First-principles data

## SnMgGe₂Sb₄ (space group Cm), under uniaxial strain of -3% in the [010] direction
DFT (LDA) results
electronic DOS in a window of about ±0.2 eV centered on the Fermi energy: 0.412 states/eV per atom
uniaxial stress (+ tensile, − compressive): -3.580 GPa

## YSc3AlInAs6 (space group Pmm2)
SevenNet-l3i5 (machine-learned potential) results
min. optical phonon freq. at Γ (imag. as negative): 30.93 cm⁻¹

## Pt₂TiHfS₈ (space group C2/m)
DFT-HSE06 results
computed bandgap energy: 1.1 eV

## TlMgLi₂ (space group Fm3̄m)
SCAN results
electronic DOS in a window of about ±0.2 eV centered on the Fermi energy: 0.279 states/eV per atom
mean Fermi speed: 10.57 10⁵ m/s

## AlCu2InO4 (space group P-3m1), -2.4% biaxial strain in the (0001) plane
MACE-MPA-0+D3(BJ) (machine-learned potential) results
remark: without LO-TO splitting
ω_max(Γ): 741 cm⁻¹

## FeRuBi₂O₆ (space group R3), biaxially strained by +0.5% in the (0001) plane
DFT-PBEsol results
net magnetization: 0.4 μ_B/atom

## 4H-germanium (space group P6₃/mmc), biaxially strained by +1.5% in the (0001) plane
Tersoff (force field) results
atomic volume: 23 Å^3/atom
experiment: unstrained Ge (Fd-3m): volume = 22.64 Å³/atom (298 K, diffraction)

## AlN (space group Fm-3m)
WC results
remark: doubtful: it includes the strain energy of another functional's geometry
total energy per atom referenced to the wurtzite (B4) structure: 117.0 meV atom⁻¹

## Cu3Au3Sn2 (space group P-6m2)
DFT-PBEsol results
density ρ: 12.71 g/cm^3
length of lattice vector a: 6.020 Å
cell length c: 4.242 Å
average Cu-site bond length (12 nearest neighbors): 2.867 Å

## Cd3MnAs2I2 (space group P3m1), +1% uniaxial strain along [1-100]
DFT-PBEsol results
largest single-site spin moment (m_max): 4.205 μ_B
E_strained − E_unstrained: 0.374 meV atom⁻¹
uniaxial stress (+ tensile, − compressive): 0.369 GPa

## Al₃GaN₄ (space group P4̄m2)
GW (G₀W₀@PBE) results
computed direct gap Eg,dir: 4.673 eV
experiment: Al3GaN4 (alloy, P63mc): band gap = 5.2 eV (film, doped, 295 K, photoluminescence)

## NiAgFe₆ (space group P6̄m2)
MACE-MPA-0 (machine-learned potential) results
min. optical phonon freq. at Γ (imag. as negative): 62.35 cm⁻¹